{"formula": "hexagonal MnPdCu₆", "sg": "P6̄m2", "xc": "DFT (r2SCAN)", "number of 3d electrons per manganese atom in filled states": 5.5, "Mn 3d-band center vs. E_F (occupied states) [eV]": -3.53, "number of 4d electrons per palladium atom in filled states": 9.5, "Pd 4d-band center vs. E_F (occupied states) [eV]": -3.20, "number of 3d electrons per copper atom in filled states": 9.8, "Cu 3d-band center vs. E_F (occupied states) [eV]": -2.98}
{"formula": "CsCeZnS3", "sg": "Cmcm", "xc": "hybrid DFT (HSE06)", "smallest principal electron effective mass [m0]": 0.37, "m_e* (heaviest direction) [m0]": 2.4, "electron DOS effective mass [m0]": 0.96, "effective density of states at the conduction band edge at 300 K [cm^-3]": 2.4e+19, "m*_DOS,h [m0]": 33, "valence-band effective DOS at 300 K [cm^-3]": 4.7e+21}
{"formula": "monoclinic K₂Ni₂NpSe₄", "sg": "C2/m", "xc": "hybrid DFT (HSE06)", "calculated energy band gap [eV]": 0.00}
{"formula": "rhombohedral Y₂InAs", "sg": "R3̄m", "xc": "r2SCAN+rVV10", "mean atoms-in-molecules (AIM) charge on Y [e]": 1.66, "mean atoms-in-molecules (AIM) charge on In [e]": -1.42, "mean atoms-in-molecules (AIM) charge on As [e]": -1.91}
{"formula": "orthorhombic CrN (chromium nitride)", "sg": "Cmcm", "xc": "DFT (r2SCAN)", "K_0 [GPa]": 265, "lab value": "CrN (Pnma): bulk modulus 243 GPa (zero-pressure modulus from compression)"}
{"formula": "trigonal Y₃NS₂", "sg": "P3̄m1", "xc": "DFT (r2SCAN)", "G-modulus [GPa]": 71.7, "Young's modulus E [GPa]": 178, "Poisson's coefficient ν": 0.24, "volumetric mass density [g/cc]": 5.08, "bulk modulus B [GPa]": 115, "universal elastic anisotropy index": 0.56}
{"formula": "orthorhombic CsOsO₃N (cesium osmiamate)", "sg": "Pnma", "case": "189Os Mössbauer parameters", "xc": "DFT (r2SCAN)", "Os isomer shift relative to a ¹⁸⁹Ir source [mm/s]": -3.46}
{"formula": "monoclinic RbAgZrSeS₂", "sg": "P2₁/m", "xc": "r2SCAN+rVV10", "barycentre of the filled part of the Se 4p band referenced to the valence band edge E_v [eV]": -2.62, "number of 3p electrons per sulfur atom in filled states": 4.8, "barycentre of the filled part of the S 3p band referenced to the valence band edge E_v [eV]": -3.20}
{"formula": "NpO2I", "sg": "P21/m", "xc": "r2SCAN+rVV10", "average volume per atom [Å³ per atom]": 22.5}
{"formula": "Fe2RhPt3", "sg": "Cmmm", "xc": "DFT (r2SCAN)", "mean atoms-in-molecules (AIM) charge on Fe [e]": 0.88, "mean atoms-in-molecules (AIM) charge on Rh [e]": -0.03, "mean atoms-in-molecules (AIM) charge on Pt [e]": -0.57}
{"formula": "MnNbF6", "sg": "Fm-3m", "xc": "r2SCAN+U", "average volume per atom [Å³ per atom]": 17.1, "lab value": "MnNbF6 (R-3): volume 15.07 Å³/atom (4 K, diffraction)"}
{"formula": "tetragonal La₆SnBi", "sg": "P4/mmm", "xc": "DFT (r2SCAN)", "colour parameter L*": 80, "a*": 2, "yellowness (b*)": 10, "colour coordinate C* (CIELAB)": 10}
{"formula": "monoclinic Ba₂PbWO₆", "sg": "C2/m", "xc": "DFT (r2SCAN)", "hole effective mass at 6° from the c axis [m0]": 0.43, "m_h* (6° from a*) [m0]": 0.48, "b-axis hole mass m_h,b [m0]": 0.58}
{"formula": "D019 Co₃Pt", "sg": "P6₃/mmc", "xc": "DFT (r2SCAN)", "bare plasma frequency ω_pl [eV]": 5.69, "root mean square (RMS) electron velocity on the Fermi surface [×10⁵ m/s]": 5.59, "resistivity–mean free path product (ρλ) [×10⁻¹⁶ Ω m²]": 11.4, "smallest principal plasma frequency [eV]": 5.38, "maximum plasma frequency [eV]": 6.27, "resistivity × MFP along the best axis [×10⁻¹⁶ Ω m²]": 9.07}
{"formula": "monoclinic Na₂NpTi₂S₆", "sg": "C2/m", "xc": "DFT (r2SCAN)", "mean atoms-in-molecules (AIM) charge on Na [e]": 0.87, "mean atoms-in-molecules (AIM) charge on Np [e]": 1.94, "mean atoms-in-molecules (AIM) charge on Ti [e]": 1.77, "mean atoms-in-molecules (AIM) charge on S [e]": -1.20}
{"formula": "rhombohedral MnWF₆", "sg": "R3̄", "xc": "r2SCAN+U", "remark": "elastically unstable", "elastic modulus c11 [GPa]": 1.5, "elastic modulus c12 [GPa]": 22.1, "elastic modulus c13 [GPa]": 17.4, "elastic modulus c33 [GPa]": 62.4, "elastic modulus c44 [GPa]": 18.2, "elastic modulus c14 [GPa]": -3.5}
{"formula": "orthorhombic Cu₂SiO₃", "sg": "Cmc2₁", "xc": "DFT (r2SCAN)", "pressure derivative of the band gap [meV/GPa]": -1.8, "calculated dE_g/d ln V [eV]": 0.10, "bulk modulus B [GPa]": 53.3}
{"formula": "triclinic (H₃O)AsF₆", "sg": "P1̄", "xc": "r2SCAN+rVV10", "hole band mass in a direction inclined at 19° to [100] [m0]": 6.8, "hole effective mass along [11̄1̄] [m0]": 18, "hole mass m_h at 13 degrees from [011̄] [m0]": 47}
{"formula": "orthorhombic Ni₅RhGa₂", "sg": "Pbam", "xc": "DFT (r2SCAN)", "bare plasma frequency ω_pl [eV]": 3.83, "root mean square (RMS) electron velocity on the Fermi surface [×10⁵ m/s]": 3.32, "resistivity–mean free path product (ρλ) [×10⁻¹⁶ Ω m²]": 12.8, "smallest principal plasma frequency [eV]": 3.57, "maximum plasma frequency [eV]": 4.18, "resistivity × MFP along the best axis [×10⁻¹⁶ Ω m²]": 10.5}
{"formula": "SrCaSn", "sg": "P-62m", "xc": "DFT (r2SCAN)", "electron DOS effective mass [m0]": 0.26, "effective density of states at the conduction band edge at 300 K [cm^-3]": 3.3e+18, "energy offset of the second conduction band from the first [eV]": 0.86, "m_h* [m0]": 0.12, "m*_DOS,h [m0]": 0.47, "valence-band effective DOS at 300 K [cm^-3]": 8e+18}
{"formula": "orthorhombic CsLi₂Sb", "sg": "Pmmn", "xc": "r2SCAN+rVV10 shifted to the HSE06 gap", "calculated absorption onset energy minus bandgap [eV]": 0.58, "photon energy at which the direct absorption coefficient reaches 10 μm⁻¹ [eV]": 2.44, "direct absorption coefficient at 589 nm [per μm]": 1.9, "maximum theoretical PV efficiency for a 0.5-micrometer-thick absorber (direct absorption only) [%]": 17.4}
{"formula": "monoclinic Sr₄Sn₄O₁₁", "sg": "Pm", "xc": "r2SCAN shifted to the HSE06 gap", "calculated absorption onset energy minus bandgap [eV]": 0.80, "photon energy at which the direct absorption coefficient reaches 10 μm⁻¹ [eV]": 2.24, "maximum theoretical PV efficiency for a 0.5-micrometer-thick absorber (direct absorption only) [%]": 9.6}
{"formula": "orthorhombic Zr₃Zn₅", "sg": "Cmmm", "xc": "DFT (r2SCAN)", "average volume per atom [Å³ per atom]": 17.4}
{"formula": "tetragonal W₂RhIr₉", "sg": "P4/mmm", "xc": "DFT (r2SCAN)", "number of 5d electrons per tungsten atom in filled states": 4.8, "W 5d-band center vs. E_F (occupied states) [eV]": -4.09, "number of 4d electrons per rhodium atom in filled states": 8.2, "Rh 4d-band center vs. E_F (occupied states) [eV]": -2.89, "number of 5d electrons per iridium atom in filled states": 7.8, "Ir 5d-band center vs. E_F (occupied states) [eV]": -3.90}